## rhombohedral ordered In₀.₆Ga₀.₄As₀.₂Sb₀.₈ [R3m, rhombohedral], at the lattice parameters of In₃Al₂AsSb₄
SG4 results
calculated bandgap energy: 0.00 eV

## monoclinic CdHgZnSe₃ [Cm, monoclinic]
r2SCAN+D3(BJ) results
calculated bandgap energy: 0.52 eV

## PtNiAl2 [I-4m2]
TPSS results
remark: doubtful: it includes the strain energy of another functional's geometry
structural energy difference relative to the Fm3̄m form: 49.45 meV/atom

## BeS [P63/mmc]
MACE-MPA-0+D3(BJ) (machine-learned potential) results
relative energy vs. the wurtzite polymorph: 480.9 meV/atom

## orthorhombic RuRh [Pmma, orthorhombic]
MACE-MPA-0 (machine-learned potential) results
volume: 13.9 Å³/atom

## trigonal SrAg₂S₂ [P3̄m1, trigonal]
HISS+SOC results
volume: 22.3 Å³/atom

## half-Heusler titanium cobalt antimonide, uniaxial strain ∥ [110]: -3%
DFT (r2SCAN) results
ρ_calc: 7.669 g/cm³
⟨d_NN⟩: 2.490 Å
shortest Co–neighbor distance in the first coordination shell: 2.480 Å
maximum distance from Co to its first-shell neighbors: 2.569 Å
⟨ε_⊥⟩: 0.895 %

## TaNb2Ru3Ni3Cu3 [P-1]
DFT (PBEsol) results
density of states within about 0.4 eV of the Fermi energy: 0.392 states/eV per atom
G_H: 107.1 GPa
Young's modulus (Voigt–Reuss–Hill average): 279.6 GPa
maximum phonon frequency at Γ (simulation cell): 263.0 cm⁻¹
mixing energy relative to NbRuNiCu and TaRuNiCu in the Pmmm structure: 0.121 meV/atom
ν_VRH: 0.305

## monoclinic Pt₅Pd [P2/m, monoclinic]
DFT (PBEsol) results
lattice parameter along the a axis: 3.907 Å
b: 3.898 Å
unit cell dimension c: 6.197 Å
ρ_calc: 20.05 g/cm³
⟨d_NN⟩: 2.755 Å
average nearest-neighbor distance around Pd (CN = 12): 2.761 Å

## orthorhombic Sn₃Si₂Ge [Imm2, orthorhombic]
DFT (PBEsol) results
remark: without LO-TO splitting
highest phonon wavenumber at q = 0 (without LO–TO splitting): 379 cm⁻¹

## hexagonal boron nitride, strained +2.4% in shear between [112̄0] and [0001]
GFN1-xTB (tight binding) results
remark: doubtful: differences from other cells or methods may come from unequal k-meshes, smearings or other settings; without LO-TO splitting
highest phonon wavenumber at q = 0 (without LO–TO splitting): 1255 cm⁻¹
experimental value: unstrained BN (hexagonal, AA' stacking, P63/mmc): highest zone-centre phonon 1366 cm⁻¹ (Raman spectroscopy)

## MgZn2In2O6 [R3m]
DFT (PBEsol) results
electron band mass: 0.18 m₀

## monoclinic ordered Mg₀.₅Hg₀.₂₅Zn₀.₂₅Se₀.₂₅Te₀.₇₅ [Cm, monoclinic]
r2SCAN+rVV10+SOC results
calculated bandgap energy: 0.67 eV

## CuAl2-type iron digermanide
AM05 results
net magnetic moment μ: 0.40 μB per atom

## trigonal ordered MoS₀.₅Se₁.₂₅Te₀.₂₅ [P3m1, trigonal]
rVV10 results
remark: without LO-TO splitting
highest phonon wavenumber at q = 0 (without LO–TO splitting): 347 cm⁻¹

## PtI2Br2 [P2/m]
optB88-vdW results
E_f: -0.48 eV per atom

## monoclinic silicon(IV) oxide [C2, monoclinic]
GW (G0W0@HSE06) results
calculated bandgap energy: 9.18 eV
experimental value: SiO2 (phase not stated): band gap 9.0 eV (300 K)

## rutile tin(IV) oxide, uniaxial strain ∥ [001]: -1%
DFT (r2SCAN) results
volume: 12.1 Å³/atom
experimental value: unstrained SnO2 (P42/mnm): volume 11.92 Å³/atom (diffraction)

## beta-niobium subnitride
N12 results
volume: 13.1 Å³/atom

## tetragonal BeZn₃Se₄ [I4̄2m, tetragonal]
SCAN0 results
calculated bandgap energy: 3.99 eV

## monoclinic ordered Cd₀.₅Hg₀.₅Se₀.₅Te₀.₅ [Pm, monoclinic], uniaxial strain ∥ [001]: +1.6%
hybrid DFT (HSE06) results
volume: 32.4 Å³/atom

## trigonal Sc₃In₂YN₆ [P3̄m1, trigonal]
PET-OMAD-S (machine-learned potential) results
c44: 94.17 GPa
ν_VRH: 0.242
longitudinal sound speed in the polycrystalline material: 7.267 km/s
v_t (polycrystal): 4.239 km/s
Debye temperature derived from elastic moduli: 609.4 K

## Li2CuGaF6 [C2/m]
DFT (r2SCAN) results
volume: 11.4 Å³/atom

## cubic BaCaAuSb [F4̄3m, cubic]
WC results
volume: 29.7 Å³/atom

## monoclinic Ca₃Al₂GaSi₂TaO₁₄ [C2, monoclinic]
SevenNet-0 (machine-learned potential) results
E_f: -2.95 eV per atom

## ScIrCoGa [F-43m]
MACE-MPA-0 (machine-learned potential) results
volume: 14.5 Å³/atom

## monoclinic Mg₄VSbAs₆ [Cm, monoclinic]
DFT (PBEsol) results
lowest zone-center optical phonon frequency (negative if imaginary): 28.12 cm⁻¹

## trigonal In₃Ga₃S₃TeSe₂ [P31m, trigonal]
SCAN results
remark: doubtful: it includes the strain energy of another functional's geometry
E_f: -0.57 eV per atom

## ε-Ag₃Sn [Pmmn, orthorhombic], (001)-plane biaxial strain: -2%
DFT (r2SCAN) results
volume: 18.6 Å³/atom
experimental value: unstrained Ag3Sn (Pmmn): volume 18.49 Å³/atom (diffraction)

## cubic beryllium telluride [F4̄3m, cubic], +1.5% [001] uniaxial strain, lateral dimensions fixed
WC results
calculated bandgap energy: 1.88 eV
experimental value: unstrained BeTe (zinc blende, F-43m): band gap 2.8 eV (300 K, indirect, optical reflection)

## tetragonal Fr₂CaCl₄ [I4/mmm, tetragonal]
PET-MAD-S 1.6 (machine-learned potential) results
c11: 43.21 GPa
c12: 0.01 GPa
c13: 4.16 GPa
c33: 24.96 GPa
c44: -1.61 GPa

## tetragonal ordered Sn₂.₅Ge₀.₅C₂ [I4̄, tetragonal]
DFT (PBEsol) results
calculated lowest direct band-gap energy E_dir: 0.299 eV